We ran r2SCAN meta-GGA on MoRh [P4/mmm] (remark: without LO-TO splitting) and found that its highest zone-center phonon frequency is 187 cm⁻¹.
When MgO₄SiZn [Cmc2₁] is calculated with LC-ωPBE, the volume is 9 Å³ per atom.
We ran AM05 on CdP₄Si₂Zn [I-4] and found that its computed band gap is 1.4 eV.
We ran r2SCAN meta-GGA on GeLi₂S₄Si [Fmm2] and found that its density is 2.490 g/cm³, its mean distance to the nearest neighbour is 2.238 Å, its lattice constant a is 7.059 Å, its lattice constant b is 8.754 Å, its lattice constant c is 10.48 Å and its mean distance from the Li site to its 4 nearest neighbours is 2.456 Å.
We ran HSE06 hybrid DFT on AgSe₄Sr₂Y [P2/m] and found that its formation energy is -1.8 eV per atom.
When HfO₄Sr₂ [Pbam] (biaxial ε∥ = -3%, (001) plane) is calculated with PET-OMat-S (machine-learned potential), the volume is 15 Å³ per atom.
We ran r2SCAN meta-GGA on ScC3O6H3 [R3m] (on the lattice of YC3O6H3) and found that its static dielectric constant is 14.
We ran MS2 on Sr6SnSiNF [F-43m] (remark: doubtful: it includes the strain energy of another functional's geometry) and found that its formation energy is -1.1 eV per atom.
We ran DFT (PBEsol) on MgAg2GeS4 [P-42m] (remark: doubtful: two programs disagree under PBEsol) and found that its hole mass (harmonic mean over directions) is 1.477 m_e.
When AsTe2 [C2/m] is calculated with DFT (PBEsol) (remark: without LO-TO splitting), the highest zone-center phonon frequency is 199 cm⁻¹.
Experimentally, unstrained CdP2 (P43212) has a band gap of 2.02 eV (single crystal, 293 K). When orthorhombic CdP₂ (uniaxial strain ε = -0.5% along [010]) is calculated with GW (G₀W₀@PBE), the computed smallest direct gap is 2.343 eV.
When TiRu2P2 [I4/mmm] is calculated with DFT-LDA, the computed band gap is 0.0 eV.
When Cl₆MnNa₂Sn [R3] is calculated with HSE06 hybrid DFT, the volume is 26 Å³ per atom.
When Cl₆PbRbSb [P312] is calculated with BLYP, the mean electron effective mass is 0.79 electron masses.
Measurements on unstrained BW (I41/amd) find a volume of 10.27 Å³/atom (diffraction). When β-BW [Cmcm] (uniaxial strain ε = +1% along [001]) is calculated with TM, the volume is 10 Å³ per atom.
When O₂RbSc [I-42d] (at 3 gigapascals) is calculated with HSE06+BSE, the refractive index at 589 nm with excitons is 1.920.
When L12 MnPt3 [Pm-3m] (+0.8% biaxial strain in the (110) plane) is calculated with r2SCAN meta-GGA, the density is 17.63 g/cm³, the mean distance to the nearest neighbour is 2.746 Å, the shortest distance from Pt to its first shell of neighbours is 2.746 Å, the longest distance from Pt to its first shell of neighbours is 2.786 Å and the strain normal to the (110) plane is -0.652 %.
We ran DFT (PBEsol) on LuNOZn [P4/mmm] and found that its formation energy is -1.7 eV per atom.
When HfO₁₂Sn₃Zn₄ [P-1] is calculated with DFT (PBEsol), the shear modulus (Hill average) is 83.37 GPa, the Young's modulus (Hill average) is 217.7 GPa, the highest zone-centre vibration of the computed cell is 713.1 cm⁻¹, the Poisson's ratio (Hill average) is 0.305, the longitudinal speed of sound in a polycrystal is 6.338 km/s and the transverse speed of sound in a polycrystal is 3.354 km/s.
We ran PET-MAD-S 1.6 (machine-learned potential) on AgPt₄Y [F-43m] (remark: without LO-TO splitting) and found that its highest zone-center phonon frequency is 249 cm⁻¹.
When Cs₂H₆KRh [Fm-3m] is calculated with LMBJ, the computed smallest direct gap is 3.736 eV.
When AlB₂InP₄ [Pm] is calculated with r2SCAN meta-GGA (remark: without LO-TO splitting), the highest zone-center phonon frequency is 725 cm⁻¹.
We ran r2SCAN meta-GGA on CdSe₄TeZn₄ [Cm] (at the lattice parameters of MgZn₄Se₄Te) and found that its lowest optical phonon at the zone centre (negative if imaginary) is 45.16 cm⁻¹, its mean electronic relative permittivity is 6.761 and its long-wavelength refractive index (mean over directions) is 2.600.
We ran DFT-LDA on ScNi2Si2 [I4/mmm] and found that its formation energy is -0.9 eV per atom.
We ran HSE06+D3(BJ) on H4SnP2F2 [C2/m] (-1% biaxial strain in the (001) plane) and found that its computed band gap is 2.2 eV.
When CsNa2CeCl6 [R3] is calculated with r2SCAN+SOC, the computed band gap is 1.1 eV.
When PSF3 [Pmn21] is calculated with HSE06+D3, the computed band gap is 6.0 eV.
We ran HSE06 hybrid DFT on Rb₂S₂Te [Cmc2₁] and found that its computed band gap is 2.0 eV.
We ran r2SCAN meta-GGA on LiO₆Pb₂Sc [R3] and found that its computed band gap is 1.5 eV.
We ran DFT (PBEsol) on GaIrRhZn [F-43m] and found that its lowest optical phonon at the zone centre (negative if imaginary) is 161.9 cm⁻¹.
When AlFe [Imma] is calculated with DFT-LDA, the net magnetic moment is 0.8 μB per atom.
When In₃Ni₃Rh₃ScY₂ [Imm2] (biaxial ε∥ = +1%, (010) plane) is calculated with HSE06 hybrid DFT, the computed band gap is 0.0 eV.